{"formula": "hexagonal La2O2S", "xc": "SevenNet-l3i5 (machine-learned potential)", "average volume per atom [Å3/atom]": 20.0, "expt.": "volume 19.70 Å³/atom (diffraction)"}
{"formula": "zinc-blende InP", "case": "+3% strain applied along the [001] axis", "xc": "PBE", "average volume per atom [Å3/atom]": 26.7, "expt.": "unstrained InP (F-43m): volume 25.03 Å³/atom (diffraction)"}
{"formula": "zinc-blende ZnS", "sg": "F-43m", "xc": "PET-OMAD-S (machine-learned potential)", "average volume per atom [Å3/atom]": 19.2, "expt.": "volume 19.09 Å³/atom (diffraction)"}
{"formula": "β-NaN3", "case": "+3% strain applied along the [11-20] axis", "xc": "PBEsol", "remark": "doubtful: the cells may differ in a second way, such as a distortion that only some of them made, so their differences needn't come from the stated change", "average volume per atom [Å3/atom]": 14.5}
{"formula": "rutile-type OsO2", "xc": "PBE", "average volume per atom [Å3/atom]": 10.8, "expt.": "volume 10.75 Å³/atom (diffraction)"}
{"formula": "CsCl-type ZrRu", "case": "under 2 GPa pressure", "xc": "r2SCAN", "average volume per atom [Å3/atom]": 17.1, "expt.": "ZrRu (Pm-3m) at ambient pressure: volume 17.16 Å³/atom (diffraction)"}
{"formula": "hexagonal diamond Si", "sg": "P63/mmc", "xc": "PET-MAD-S 1.6 (machine-learned potential)", "average volume per atom [Å3/atom]": 20.2, "expt.": "Si (Fd-3m): volume 20.02 Å³/atom (298 K, diffraction)"}
{"formula": "rock-salt HfC", "case": "(001) in-plane biaxial strain of +1%", "xc": "PBEsol", "average volume per atom [Å3/atom]": 12.4}
{"formula": "HfSiC2", "sg": "P3m1", "case": "at 4 GPa", "xc": "PBEsol", "average volume per atom [Å3/atom]": 12.7}
{"formula": "Mg2Si", "sg": "Fm-3m", "case": "-0.75% biaxial strain in the (001) plane", "xc": "PBEsol", "average volume per atom [Å3/atom]": 20.8, "expt.": "unstrained Mg2Si (Fm-3m): volume 21.34 Å³/atom (diffraction)"}
{"formula": "cubic LaMg3", "sg": "Fm-3m", "xc": "LDA", "average volume per atom [Å3/atom]": 24.6, "expt.": "volume 26.16 Å³/atom (diffraction)"}
{"formula": "L12 Ag3Mg", "xc": "MACE-MPA-0 (machine-learned potential)", "average volume per atom [Å3/atom]": 18.1, "expt.": "volume 17.34 Å³/atom (diffraction)"}
{"formula": "rock-salt KF", "case": "(001) in-plane biaxial strain of -1%", "xc": "PBEsol+D3(BJ)", "average volume per atom [Å3/atom]": 17.6, "expt.": "unstrained KF (Fm-3m): volume 19.11 Å³/atom (diffraction)"}
{"formula": "vacancy-ordered double perovskite Cs2SnCl6", "case": "under 1.5 GPa pressure", "xc": "PBEsol", "average volume per atom [Å3/atom]": 28.0, "expt.": "Cs2SnCl6 (Fm-3m) at ambient pressure: volume 30.78 Å³/atom (diffraction)"}
{"formula": "K2Te", "sg": "Fm-3m", "xc": "r2SCAN", "average volume per atom [Å3/atom]": 45.7, "expt.": "volume 46.50 Å³/atom (diffraction)"}
{"formula": "tetragonal InGaN2", "sg": "I-42d", "xc": "PBEsol", "average volume per atom [Å3/atom]": 13.3}